Computed values

We ran HSE06 on MoPd [Pm-3m, #221] and found that its calculated band gap is 0.00 eV.

We ran PBEsol on Co₃In₂Pd₂ [C2/m, #12] and found that its lowest optical phonon at the zone centre (negative if imaginary) is 82.05 cm⁻¹.

We ran HSE06 on Cr₅NiTe₈ [P2/m, #10] (remark: doubtful) and found that its net magnetic moment is 1.01 μB/atom.

When Cu8Ti3 [C2/m] is calculated with r²SCAN, the net magnetic moment is 0.12 μB/atom.

When Te₃Y₈ [R-3m, #166] (at 4 GPa) is calculated with r²SCAN, the volume is 30.0 Å³/atom.

When CLu₄O₃ [Cmmm, #65] is calculated with SevenNet-0 (machine-learned potential), the volume is 13.5 Å³/atom.

In experiments on Cr5S6 (P-31c), the saturation moment per atom is 0.05 μB (ordered NiAs type, maximum value, in ferrimagnetic state above 158 K). When murchisite (Cr₅S₆) [P-31c, #163] is calculated with r²SCAN (remark: not the ground state), the net magnetic moment is 1.64 μB/atom.

We ran r²SCAN on Cu₄Ge₄Y₃ [Immm, #71] (-1.5% uniaxial strain along [001]) and found that its energy relative to the unstrained cell is 2.458 meV/atom and its uniaxial stress, positive in tension is -3.095 GPa.

We ran PBEsol on GePt₂Se₂Sn [P2₁, #4] (-4.5% biaxial strain in the (001) plane, other dimensions held) and found that its energy relative to the unstrained cell is 89.74 meV/atom and its mean in-plane stress, positive in tension is -18.24 GPa.

When C₆H₆ClN [P2₁/m, #11] is calculated with r²SCAN+D3(BJ) (remark: doubtful), the mean electron effective mass is 4.55 m_e.

Measurements on unstrained AgAlS2 (chalcopyrite, I-42d) find a band gap of 3.13 eV. We ran GW (G0W0@PBEsol) on chalcopyrite AgAlS₂ (+3% shear strain between [110] and [001]) and found that its calculated band gap is 3.00 eV.

We ran HSE06 on CdPtSr₂ [R3m, #160] (remark: doubtful) and found that its mean Fermi velocity is 5.443 10⁵ m/s.

When Cd₂Pb₃VZn [C2/m, #12] is calculated with PBEsol (remark: not the ground state; without LO-TO splitting), the highest zone-center phonon frequency is 157 cm-1.

We ran MACE-MPA-0 (machine-learned potential) on MgSc3N [Cmmm] (remark: without LO-TO splitting) and found that its highest zone-center phonon frequency is 401 cm-1.

We ran r²SCAN+rVV10 on TlCrF6 [R-3] (+1.5% biaxial strain in the (0001) plane, other dimensions held) and found that its net magnetic moment is 0.38 μB/atom.

When La2Pd [R-3m] is calculated with r²SCAN (remark: doubtful: it relaxed to a cell whose proportions differ from the given one's by over 8%), the volume is 32.8 Å³/atom.

We ran PBEsol on Cu₈V [I4/mmm, #139] (remark: not the ground state) and found that its lattice constant a is 7.613 Å, its lattice constant c is 3.626 Å, its density is 8.839 g/cm³, its mean distance to the nearest neighbour is 2.523 Å, its shortest distance from Cu to its first shell of neighbours is 2.514 Å and its longest distance from Cu to its first shell of neighbours is 2.563 Å.

We ran r²SCAN+rVV10 on CuOSSn [P4/nmm, #129] (on the lattice of CuGeOS) and found that its density of states within about 0.2 eV of the Fermi level is 0.377 states/eV per atom.

When Mn₃Pd₁₂V [P4/mmm, #123] is calculated with r²SCAN, the density is 10.48 g/cm³, the mean distance to the nearest neighbour is 2.734 Å, the lattice constant a is 3.894 Å, the lattice constant c is 15.60 Å and the mean distance from the V site to its 12 nearest neighbours is 2.723 Å.

When As₄Hg₂PbSi [I-42m, #121] is calculated with r²SCAN, the density is 7.161 g/cm³, the mean distance to the nearest neighbour is 2.495 Å, the lattice constant a is 5.990 Å, the lattice constant c is 12.10 Å and the mean distance from the Pb site to its 4 nearest neighbours is 2.788 Å.

When GeNi₂Y [P6₃/mmc, #194] is calculated with PBEsol, the volume is 15.7 Å³/atom.

When Ag₂NiS₄Sn [I-4, #82] is calculated with LDA, the net magnetic moment is 0.00 μB/atom.

We ran PBEsol on Ce4IrSeS2 [P2/m] and found that its net magnetic moment is 0.26 μB/atom.

We ran PET-OMat-S (machine-learned potential) on Lu₂S₃ [Pnma, #62] (-1% uniaxial strain along [001]) and found that its volume is 20.3 Å³/atom.

We ran LDA on Ir₄Pd₃V [I4/mmm, #139] and found that its density of states within about 0.2 eV of the Fermi level is 0.919 states/eV per atom.

We ran PBEsol+SOC on CrSe₈Ti₃ [P-3m1, #164] and found that its density of states within about 0.4 eV of the Fermi level is 0.378 states/eV per atom, its largest spin moment on one atom is 2.623 μB and its largest orbital moment on one atom, in size is 0.019 μB.

When Co₈NiRh₂ [C2/m, #12] is calculated with PET-OMat-S (machine-learned potential), the bulk modulus is 156 GPa.

We ran PBEsol on As₄Au₂Sr₃Zn₂ [P-3m1, #164] and found that its formation energy is -0.79 eV/atom.

When Ag3AsS4 (Pmn21) is measured, the volume is 22.33 Å³/atom (diffraction). When Ag₃AsS₄ [Pmn2₁, #31] is calculated with r²SCAN, the volume is 22.5 Å³/atom.

We ran HSE06 on Fe5Pt4Co [P4/mmm] and found that its density of states within about 0.2 eV of the Fermi level is 0.408 states/eV per atom, its spin polarisation near the Fermi level is -53.39 % and its largest spin moment on one atom is 3.560 μB.

We ran r²SCAN on Co₃Pd₂ [R-3m, #166] (spins alternating (11-20) planes) and found that its net magnetic moment is 0.00 μB/atom.

Experiment gives unstrained YBO2Se (Cmc21) a band gap of 3.45 eV (optical). We ran HSE06 on YBO2Se [Cmc21] (+2.4% uniaxial strain along [010]) and found that its calculated band gap is 3.42 eV.